DFT (PBEsol) run on tetragonal LiBO2, (001) in-plane biaxial strain of +0.75% finished: elastic constant C33 = 219.2 GPa, elastic constant C44 = 161.8 GPa, energy relative to the unstrained cell = 0.530 meV/atom, mean in-plane stress, positive in tension = 1.659 GPa, Poisson's ratio (Hill average) = 0.213, longitudinal speed of sound in a polycrystal = 10.40 km/s
DFT (PBEsol) run on Cu2TlS2 in #139 finished: elastic constant C33 = 68.33 GPa, elastic constant C44 = 16.40 GPa, Poisson's ratio (Hill average) = 0.316, longitudinal speed of sound in a polycrystal = 3.324 km/s, transverse speed of sound in a polycrystal = 1.725 km/s, elastic Debye temperature = 218.2 K
DFT (PBEsol) run on TaMo2CN2 in P3m1 finished: elastic constant C33 = 780.3 GPa, elastic constant C44 = 194.8 GPa, Drude plasma energy (mean over directions) = 4.030 eV, Drude plasma energy (in the basal plane) = 4.344 eV, Drude plasma energy (along c) = 3.314 eV, resistivity times mean free path, ρλ (mean over directions) = 13.35 10⁻¹⁶ Ω m²
DFT (PBEsol) run on rutile-type SiO2 finished: elastic constant C33 = 720.5 GPa, elastic constant C44 = 244.1 GPa, Poisson's ratio (Hill average) = 0.208, longitudinal speed of sound in a polycrystal = 11.67 km/s, transverse speed of sound in a polycrystal = 7.083 km/s, elastic Debye temperature = 1174 K [observed: C33 = 776 GPa (stishovite (rutile structure), 298 K), C44 = 252 GPa (stishovite (rutile structure), 298 K), Poisson's ratio = 0.217 (stishovite, 298 K, isotropic aggregate average from single-crystal elastic constants), longitudinal speed of sound = 11.92 km/s (stishovite, 300 K), transverse speed of sound = 7.12 km/s (stishovite, polycrystal, 298 K, ultrasonic interferometry), Debye temperature = 1183 K (single crystal, from elastic constants, mean sound speed from measured single-crystal elastic constants)]